Simulation summary

| Formula | Space group | System | measured | Functional | Remark | Result |
|---|---|---|---|---|---|---|
| Hf2TiSe6 | C2/m | +1% uniaxial strain along [010] | - | HSE06+D3 | - | cell length a 14.04 angstrom; unit-cell edge length b 3.713 angstrom; cell parameter along the c axis 8.943 angstrom; ρ_calc 6.581 g/cm³; mean NN distance 2.599 angstrom; minimum distance from Se to its nearest neighbors 2.553 angstrom |
| Li2AgAsI6 | R-3 | at 4 GPa | - | HSE | - | cell length a 6.984 angstrom; cell parameter along the c axis 19.76 angstrom; ρ_calc 5.717 g/cm³; mean NN distance 2.824 angstrom; minimum distance from I to its nearest neighbors 2.805 angstrom; maximum distance from I to its first-shell neighbors 2.936 angstrom |
| Zr2Nb2Ta4SiGe3 | I4mm | - | - | r²SCAN | - | cell length a 5.371 angstrom; cell parameter along the c axis 14.79 angstrom; ρ_calc 10.42 g/cm³; mean NN distance 2.717 angstrom; minimum distance from Ge to its nearest neighbors 2.711 angstrom; maximum distance from Ge to its first-shell neighbors 2.783 angstrom |
| Pb4Sn4SeTe7 | R3m | - | - | r²SCAN | - | cell length a 4.531 angstrom; cell parameter along the c axis 88.81 angstrom; ρ_calc 7.182 g/cm³; mean NN distance 3.171 angstrom; minimum distance from Sn to its nearest neighbors 3.162 angstrom; maximum distance from Sn to its first-shell neighbors 3.216 angstrom |
| Mn2AlSi | I4/mmm | spins alternating (110) planes | - | GGA-PBEsol | doubtful: a label or description may not fit the structure that was computed | cell length a 3.921 angstrom; cell parameter along the c axis 6.000 angstrom |
| A-type Y2O3 | P-3m1 | -1% uniaxial strain along [11-20] | unstrained Y2O3 (Ia-3): density = 5.055 g/cm³ (single crystal, 207 K) | HSE | - | cell length a 3.657 angstrom; cell parameter along the c axis 5.848 angstrom; ρ_calc 5.587 g/cm³; mean NN distance 2.257 angstrom; minimum distance from O to its nearest neighbors 2.188 angstrom; maximum distance from O to its first-shell neighbors 2.608 angstrom |
| Zr5Se8Te2 | P3m1 | -2% biaxial strain in the (0001) plane | - | r²SCAN+rVV10 | - | cell length a 3.750 angstrom; cell parameter along the c axis 31.95 angstrom; ρ_calc 5.731 g/cm³; mean NN distance 2.706 angstrom; minimum distance from Se to its nearest neighbors 2.657 angstrom; maximum distance from Se to its first-shell neighbors 2.688 angstrom |
| 4H-GaSe | - | - | a = 3.755, c = 31.99 Å (4-layer polytype, crystal structure determination); GaSe (phase not stated): density = 5.03 g/cm³ (298 K) | r²SCAN+D3(BJ) | - | cell length a 3.754 angstrom; cell parameter along the c axis 32.08 angstrom; ρ_calc 5.044 g/cm³; mean NN distance 2.444 angstrom; minimum distance from Se to its nearest neighbors 2.456 angstrom; maximum distance from Se to its first-shell neighbors 2.457 angstrom |
| coesite (SiO2) | C2/c | +1.6% biaxial strain in the (010) plane | SiO2 (coesite (monoclinic), C2/c): a = 7.136, b = 12.369, c = 7.174 Å (single crystal, single-crystal X-ray diffraction, on the paper's own axes); unstrained SiO2 (α tridymite, C2/c): density = 2270 kg/m³ | HSE | - | cell length a 7.308 angstrom; unit-cell edge length b 12.32 angstrom; cell parameter along the c axis 7.293 angstrom; ρ_calc 2.805 g/cm³; mean NN distance 1.616 angstrom; minimum distance from Si to its nearest neighbors 1.608 angstrom |
| beta-MnB | - | - | a = 5.563, b = 2.977, c = 4.147 Å (300 K, diffraction, on the paper's own axes), density = 6.2 g/cm³ (288 K) | GGA-PBEsol | - | cell length a 5.361 angstrom; unit-cell edge length b 2.963 angstrom; cell parameter along the c axis 4.070 angstrom; ρ_calc 6.756 g/cm³; mean NN distance 1.969 angstrom; minimum distance from B to its nearest neighbors 1.799 angstrom |
| Li5Fe2Cr5O12 | C2 | - | - | PBE+U | - | cell length a 5.252 angstrom; unit-cell edge length b 8.865 angstrom; cell parameter along the c axis 9.802 angstrom; interaxial angle β in the conventional cell 98.90 ° |
| Ti3Si5Ge | C2 | -0.75% uniaxial strain along [100] | - | r²SCAN | - | cell length a 4.705 angstrom; unit-cell edge length b 8.228 angstrom; cell parameter along the c axis 6.602 angstrom; ρ_calc 4.635 g/cm³; mean NN distance 2.564 angstrom; minimum distance from Si to its nearest neighbors 2.538 angstrom |
| HfZr3O8 | P-4m2 | - | - | GGA-PBEsol | - | cell length a 3.578 angstrom; cell parameter along the c axis 10.33 angstrom; ρ_calc 7.285 g/cm³; mean NN distance 2.072 angstrom |
| Pb2SnS3 | Pmmn | +1% biaxial strain in the (001) plane | - | HSE | - | cell length a 4.224 angstrom; unit-cell edge length b 12.66 angstrom; cell parameter along the c axis 6.122 angstrom; ρ_calc 6.385 g/cm³; mean NN distance 2.702 angstrom; minimum distance from Pb to its nearest neighbors 2.767 angstrom |
| TiVO4 | Pmc21 | - | - | r²SCAN | - | cell length a 2.947 angstrom; unit-cell edge length b 4.835 angstrom; cell parameter along the c axis 9.239 angstrom; ρ_calc 4.107 g/cm³; mean NN distance 1.843 angstrom |
| ZrCo6Ge4Si2 | P-6m2 | - | - | r²SCAN | - | cell length a 4.975 angstrom; cell parameter along the c axis 7.592 angstrom; ρ_calc 8.076 g/cm³; mean NN distance 2.401 angstrom; minimum distance from Zr to its nearest neighbors 2.591 angstrom; maximum distance from Zr to its first-shell neighbors 3.129 angstrom |
| Fe3Sn2 | R-3m | at 6 GPa | Fe3Sn2 (rhombohedral, R-3m) at ambient pressure: a = 5.344, c = 19.845 Å | GGA-PBEsol | - | cell length a 5.180 angstrom; cell parameter along the c axis 19.01 angstrom; ρ_calc 9.134 g/cm³; mean NN distance 2.528 angstrom; minimum distance from Fe to its nearest neighbors 2.467 angstrom; maximum distance from Fe to its first-shell neighbors 2.730 angstrom |
| In2Ga5PSb6 | R3m | at 0.5 GPa | - | r²SCAN | - | cell length a 4.343 angstrom; cell parameter along the c axis 74.79 angstrom; ρ_calc 5.462 g/cm³; mean NN distance 2.623 angstrom; minimum distance from Sb to its nearest neighbors 2.641 angstrom; maximum distance from Sb to its first-shell neighbors 2.811 angstrom |
| beta-MgMoO4 | - | - | - | HSE | - | cell length a 10.29 angstrom; unit-cell edge length b 9.297 angstrom; cell parameter along the c axis 7.030 angstrom; ρ_calc 3.800 g/cm³; mean NN distance 1.799 angstrom; interaxial angle β in the conventional cell 106.8 ° |
| Hf3Pt2NiAl3 | P-62m | - | - | r²SCAN | - | cell length a 7.050 angstrom; cell parameter along the c axis 3.503 angstrom; ρ_calc 11.73 g/cm³; mean NN distance 2.623 angstrom; minimum distance from Hf to its nearest neighbors 2.782 angstrom; maximum distance from Hf to its first-shell neighbors 3.079 angstrom |
| In4SeS | R-3m | at 4 GPa | - | r²SCAN | - | cell length a 3.868 angstrom; cell parameter along the c axis 67.05 angstrom; ρ_calc 6.542 g/cm³; mean NN distance 2.807 angstrom; minimum distance from In to its nearest neighbors 2.719 angstrom; maximum distance from In to its first-shell neighbors 3.119 angstrom |
| Mg2Ge5ZnO8 | P4mm | at 2 GPa | - | r²SCAN+rVV10 | - | cell length a 3.710 angstrom; cell parameter along the c axis 15.07 angstrom; ρ_calc 4.844 g/cm³; mean NN distance 2.015 angstrom; minimum distance from O to its nearest neighbors 1.894 angstrom; maximum distance from O to its first-shell neighbors 2.115 angstrom |
| Sc2Te3 | Fddd | +1.5% biaxial strain in the (100) plane | Sc2Te3 (Fddd): a = 8.222, b = 11.629, c = 24.608 Å (298 K, diffraction, on the paper's own axes); unstrained Sc2Te3 (hexagonal): density = 5.29 g/cm³ (298 K) | HSE | - | cell length a 8.226 angstrom; unit-cell edge length b 11.89 angstrom; cell parameter along the c axis 25.15 angstrom; ρ_calc 5.106 g/cm³; mean NN distance 2.905 angstrom; minimum distance from Te to its nearest neighbors 2.901 angstrom |
| Au3NbS2Se2 | Cmm2 | - | - | GGA-PBEsol | doubtful | cell length a 8.190 angstrom; unit-cell edge length b 8.527 angstrom |
| Ga7N3As3Sb | Imm2 | +2% uniaxial strain along [100] | - | r²SCAN | - | cell length a 3.740 angstrom; unit-cell edge length b 3.684 angstrom; cell parameter along the c axis 36.66 angstrom; ρ_calc 5.763 g/cm³; mean NN distance 2.223 angstrom; minimum distance from As to its nearest neighbors 2.381 angstrom |
| Cu3InSn3Bi | Pmm2 | at 1.5 GPa | - | r²SCAN | - | cell length a 4.398 angstrom; unit-cell edge length b 8.187 angstrom; cell parameter along the c axis 4.943 angstrom; ρ_calc 8.123 g/cm³; mean NN distance 2.664 angstrom; minimum distance from Cu to its nearest neighbors 2.513 angstrom |
| CrS2 | P-3m1 | - | - | rev-vdW-DF2 | - | cell length a 3.307 angstrom; cell parameter along the c axis 5.309 angstrom; ρ_calc 3.833 g/cm³; mean NN distance 2.339 angstrom; minimum nearest-neighbour distance for Cr 2.339 angstrom |
| TiPdNiGa | F-43m | - | - | r²SCAN | - | cell length a 6.043 angstrom; ρ_calc 8.507 g/cm³; mean NN distance 2.617 angstrom |
| HfRhP | Pnma | +3% biaxial strain in the (001) plane | - | r²SCAN | - | cell length a 6.645 angstrom; unit-cell edge length b 3.881 angstrom; cell parameter along the c axis 7.223 angstrom; ρ_calc 11.14 g/cm³; mean NN distance 2.495 angstrom; minimum distance from Rh to its nearest neighbors 2.406 angstrom |
| Nb2MoAl12 | Cm | - | - | r²SCAN | - | cell length a 5.313 angstrom; unit-cell edge length b 17.94 angstrom; cell parameter along the c axis 5.261 angstrom; ρ_calc 4.068 g/cm³; mean NN distance 2.647 angstrom; interaxial angle β in the conventional cell 99.63 ° |
| AgAlGeO4 | I-4 | I-4 order with 100% unlike pairs | - | HSE | - | cell length a 5.076 angstrom; cell parameter along the c axis 7.882 angstrom; ρ_calc 4.440 g/cm³; mean NN distance 1.842 angstrom |
| W4BC | P2/c | +0.75% biaxial strain in the (100) plane | - | r²SCAN | - | cell length a 4.693 angstrom; unit-cell edge length b 6.168 angstrom; cell parameter along the c axis 5.334 angstrom; ρ_calc 16.31 g/cm³; mean NN distance 2.129 angstrom; minimum distance from W to its nearest neighbors 2.111 angstrom |